Heusler FeRu2Si by BLYP -> DOS near EF (about ±0.2 eV) 0.589 states/eV per atom, mean carrier speed at the Fermi energy 3.433 10⁵ m/s, spin polarization near the Fermi level 65.38 %, max. atomic spin moment ms 3.047 Bohr magnetons [experiment: ordered moment 3.7 μB (Heusler, L21/B2, for Fe, 4.2 K)]
cubic Ni3Ru5 (space group Im-3m, cubic) by PBEsol -> V/N 12.5 Å³ per atom
monoclinic V2Ti2CN (space group C2/m, monoclinic) by PET-OMAD-S (machine-learned potential) -> lowest zone-centre optic mode frequency (negative when imaginary) -253.2 cm^-1
orthorhombic Sn2SiGeSe8 (space group Pmmm, orthorhombic) by r2SCAN -> DOS near EF (about ±0.4 eV) 0.304 states/eV per atom
InScN2 (space group P3m1), +2% uniaxial strain along [1-100] by LDA -> V/N 14.3 Å³ per atom
hcp Co (space group P63/mmc) by LDA (remark: without LO-TO splitting) -> highest phonon wavenumber at q = 0 (without LO–TO splitting) 292 cm^-1
orthorhombic Sn2Ni2TiHf (space group Pmn21, orthorhombic), biaxially strained by +4.5% in the (100) plane, cell otherwise fixed by PET-MAD-S 1.6 (machine-learned potential) (remark: without LO-TO splitting) -> highest phonon wavenumber at q = 0 (without LO–TO splitting) 221 cm^-1
PbCl2-type ThS2 (space group Pnma, orthorhombic) by r2SCAN -> ρ 7.242 g/cm^3, average nearest-neighbor distance ⟨dNN⟩ 2.851 Å, unit-cell parameter a 7.288 Å, lattice constant b 4.310 Å, c-axis lattice parameter 8.647 Å, average distance from the S site to the atoms in its nearest-neighbour shell 3.258 Å [experiment: density 7.36 g/cm³ (given as specific gravity), a = 7.263, b = 4.267, c = 8.617 Å (diffraction, on the paper's own axes)]
trigonal CuCo3 (space group P-3m1, trigonal), +0.75% biaxial strain parallel to (11-20) by PBEsol -> net spin moment 1.16 μB per atom
monoclinic InAlGa6P8 (space group Pm, monoclinic) by GLLB-SC -> directional harmonic mean hole mass ⟨1/mh*⟩⁻¹ 0.256 m_0
orthorhombic Ni5Ba4P5 (space group Cmcm, orthorhombic) by PBE -> ΔEf -0.68 eV per atom
monoclinic ordered SnS0.5Te0.5 (space group C2/m, monoclinic) by HSEsol -> computed E_gap 0.00 eV
orthorhombic AlB3N4 (space group Imm2, orthorhombic), at 4.5 gigapascals by PBE+D3(BJ) -> V/N 9.0 Å³ per atom
trigonal Sn2PbC3 (space group P3m1, trigonal), -2% [0001] uniaxial strain by GW (G0W0 from PBE) -> computed Eg (direct) 0.366 eV
monoclinic ordered Sn0.25Ge0.5625Si0.1875 (space group Cm, monoclinic), -3% biaxial strain parallel to (100) by PBE -> unit-cell parameter a 28.63 Å, lattice constant b 4.053 Å, c-axis lattice parameter 7.037 Å, ρ 5.083 g/cm^3, average nearest-neighbor distance ⟨dNN⟩ 2.475 Å, shortest bond length from Sn to its first coordination sphere 2.553 Å
rhombohedral In2Sc2YN5 (space group R3m, rhombohedral), +1.5% [11-20] uniaxial strain by PBE (remark: doubtful) -> electron effective mass m* 0.56 m_0
trigonal AuSbAsBr (space group P3m1, trigonal), at 2 gigapascals by PBE+D3(BJ) -> DOS near EF (about ±0.4 eV) 0.447 states/eV per atom
ZrSiC2 (space group Cm) by PBE -> computed E_gap 0.17 eV
tetragonal VTiO4 (space group I-4m2, tetragonal) by MACE-MPA-0 (machine-learned potential) -> lowest zone-centre optic mode frequency (negative when imaginary) 26.43 cm^-1
rhombohedral ordered KCl0.5I0.5 (space group R-3m, rhombohedral) by LDA -> V/N 33.6 Å³ per atom
trigonal SnMgN2 (space group P3m1, trigonal) by LDA (remark: doubtful) -> elastic stiffness c44 55.86 GPa, ν (Hill average) 0.280, vL (polycrystal) 6.405 km s⁻¹, aggregate shear-wave velocity VS 3.544 km s⁻¹, Debye temperature derived from elastic moduli 491.4 K
tetragonal VHfN2 (space group P4/mmm, tetragonal) by PBEsol (remark: doubtful) -> net spin moment 0.15 μB per atom
monoclinic Al4Fe2Be5 (space group C2/m, monoclinic), -3.6% biaxial strain parallel to (001) by PBE (remark: doubtful) -> strain energy 30.86 meV per atom
cubic BaZrO3 (space group Pm-3m) by r2SCAN -> unit-cell parameter a 4.206 Å, ρ 6.171 g/cm^3, average nearest-neighbor distance ⟨dNN⟩ 2.277 Å, shortest bond length from Zr to its first coordination sphere 2.103 Å, longest Zr–neighbour distance in the first coordination sphere 2.103 Å [experiment: a = 4.19 Å, density 6.26 g/cm³ (pycnometry)]